Calculations on CsCl-type LuPd with r2SCAN meta-GGA yield a V/N of 19.9 Å³/atom. Experiment gives it a volume of 20.04 Å³/atom (diffraction).

Calculations on NaAgS (Fddd) with HSE06 hybrid DFT yield a calculated lowest direct bandgap of 3.07 eV.

Calculations on BaMg5Sb4 (I-4m2) with r²SCAN+rVV10 yield a net magnetization of 0.00 μB per atom.

With r2SCAN meta-GGA, we obtain for FeCoAs (P4/nmm) a largest local moment of 3.14 μB, a magnetization of 1.32 T, an abs((N_↑ − N_↓)/(N_↑ + N_↓)) at EF of 15 % and a ferromagnetic stabilization energy relative to the lowest competing magnetic order of 19 meV per magnetic atom.